First-principles data

With DFT-PBEsol, we obtain for W3MoO12 [#75] a cell parameter a of 5.239 Å and a c-axis lattice parameter of 7.882 Å.
With DFT-PBEsol, we obtain for a K substitutional on Ba in Ba2HfZrO6 [#123] (25% K) a cell parameter a of 5.896 Å, a c-axis lattice parameter of 4.169 Å, an average bond length at the dopant site (12 nearest neighbors) of 2.986 Å and a change in average atomic volume of -0.255 %.
With DFT-PBE, we obtain for a Li substitutional on Cd in CdZnTe2 [#156] (under -0.5% of biaxial strain in the (0001) plane, 25% Li) a cell parameter a of 4.474 Å, a c-axis lattice parameter of 7.444 Å, an average bond length at the dopant site (4 nearest neighbors) of 2.721 Å and a change in average atomic volume of -0.785 %.
Calculations on an O substitutional on S (site 4 of 4) in Cu6Hg3As4S12 [#146] (1 in 12) with DFT-PBEsol yield a cell parameter a of 13.53 Å, a c-axis lattice parameter of 9.335 Å, an average bond length at the dopant site (4 nearest neighbors) of 2.348 Å and a change in average atomic volume of -0.686 %.
With DFT-r2SCAN, we obtain for tetragonal ZrOS a cell parameter a of 3.601 Å and a c-axis lattice parameter of 6.375 Å.
Calculations on substitutional Mo in body-centered cubic W (1 in 32) with DFT-PBE yield a cell parameter a of 3.183 Å, an average bond length at the dopant site (8 nearest neighbors) of 2.754 Å and a change in average atomic volume of -0.061 %.
With DFT (LDA), we obtain for delafossite PtCoO2 a cell parameter a of 2.786 Å, a c-axis lattice parameter of 17.61 Å, a crystal density of 12.03 g/cc, an avg. NN distance r_NN of 1.898 Å and a mean bond length at the Pt site for 2-fold coordination of 1.978 Å. In experiments on it, a = 2.82, c = 17.8 Å (delafossite).
With DFT-PBE, we obtain for α-Sr3P2O8 [#166] a cell parameter a of 5.461 Å and a c-axis lattice parameter of 20.03 Å. When it is measured, a = 5.388, c = 19.786 Å (300 K, diffraction).
With DFT-PBEsol, we obtain for an Al substitutional on Si (site 1 of 5) in SnSi5C6 [#6] (1 in 10) a cell parameter a of 5.512 Å, a lattice parameter b of 3.157 Å, a c-axis lattice parameter of 7.810 Å, an average bond length at the dopant site (4 nearest neighbors) of 1.997 Å and a change in average atomic volume of 1.247 %.
Calculations on BeBr2 [#152] with DFT-PBE yield a cell parameter a of 6.248 Å and a c-axis lattice parameter of 7.110 Å.
Calculations on Cd2Zn2S3Se [#8] with DFT-PBEsol yield a cell parameter a of 14.86 Å, a lattice parameter b of 3.986 Å and a c-axis lattice parameter of 6.905 Å.
Calculations on Sb2SSeTe [#160] (under -1.5% of biaxial strain in the (0001) plane) with PBE+D3(BJ) yield a cell parameter a of 3.997 Å and a c-axis lattice parameter of 28.69 Å.